First-principles data

Calculations on cubic MgNiCr4O8 in F-43m ((111) in-plane biaxial strain of +3.6%) with hybrid DFT (HSE06) yield a largest spin moment on one atom of 2.941 μB.
With DFT-PBE, we obtain for MgMn2NiB2 in P6422 a largest spin moment on one atom of 2.260 μB.
With PBE+U, we obtain for CsRbVF6 in Cmcm a largest spin moment on one atom of 0.980 μB.
Calculations on tetragonal Hf4Nb5Fe4Sn in I4/mcm with DFT-PBE yield a largest spin moment on one atom of 1.300 μB.
Calculations on monoclinic MnHgSe2 in Cm with DFT-PBE yield a largest spin moment on one atom of 4.103 μB.
Calculations on KNa4CoO4 in Pmn21 with PBE+U yield a largest spin moment on one atom of 2.960 μB.
With PBE+U, we obtain for NaCoCrF6 in P42nm a largest spin moment on one atom of 2.940 μB.
With RPBE, we obtain for cubic Ni4TiSnO8 in F-43m (remark: not the ground state) a largest spin moment on one atom of 1.557 μB.
With AM05+U, we obtain for CrVO4-type iron vanadate ([001]–[010] shear strain: +2.25%) (remark: not the ground state) a largest spin moment on one atom of 4.274 μB. In experiments on unstrained FeVO4 (P-1), the ordered moment is 4.51 μB (for Fe, the largest of three sites, along the ellipse's major axis, at 2 K, by neutron diffraction).
With DFT (r2SCAN), we obtain for tetragonal K2CuCl4 in P4/mmm (remark: not the ground state) a largest spin moment on one atom of 0.556 μB.
Calculations on orthorhombic Ca2Mn3O5 in Cmmm with DFT (r2SCAN) yield a largest spin moment on one atom of 3.990 μB.
Calculations on MnHgSSe in P3m1 (at 0.5 GPa) with DFT-PBEsol yield a largest spin moment on one atom of 4.243 μB.
Calculations on InCrF5 in Cmcm with PBE+U yield a largest spin moment on one atom of 3.780 μB.
Calculations on NaFeP3O9 in P-6c2 with PBE+U yield a largest spin moment on one atom of 3.780 μB.
With DFT-PBE, we obtain for Cr11Mn4Ge5 in R-3m a largest spin moment on one atom of 1.780 μB.
With rVV10, we obtain for CuH4CoO4 in P-1 (-0.8% uniaxial strain along [100]) a largest spin moment on one atom of 2.553 μB, an energy relative to the unstrained cell of 0.096 meV/atom and a uniaxial stress, positive in tension of -0.525 GPa.
With rev-vdW-DF2, we obtain for Co3O4 in Fd-3m (at 8 GPa) a largest spin moment on one atom of 2.259 μB. In experiments on Co3O4 (normal spinel, Fd-3m) at ambient pressure, the ordered moment is 3.02 μB (for Co).
Calculations on Co3GeSnS2 in R-3m (spins ferromagnetic) with hybrid DFT (HSE06) yield a largest spin moment on one atom of 0.528 μB.
Calculations on rhombohedral Sr3V2O8 (strontium orthovanadate) in R-3m with PBE+U yield a largest spin moment on one atom of 0.000 μB.
With DFT-PBE, we obtain for cubic K3MoF6 (potassium hexafluoromolybdate(III)) in Fm-3m (5 GPa) a largest spin moment on one atom of 2.440 μB.
Calculations on tetragonal CdCoF4 in P4/mmm with DFT-PBE yield a largest spin moment on one atom of 2.780 μB.
With DFT (LDA), we obtain for MnGeTe2 in Pmmm a largest spin moment on one atom of 3.999 μB.
Calculations on trigonal VSnS4 in P-3m1 with DFT-PBE yield a largest spin moment on one atom of 1.405 μB.
Calculations on rhombohedral ScBi2FeO6 in R3 (ε_[0001] = +2.4%, uniaxial) with DFT-PBEsol yield a largest spin moment on one atom of 3.939 μB, an energy relative to the unstrained cell of 2.337 meV/atom and a uniaxial stress, positive in tension of 2.699 GPa.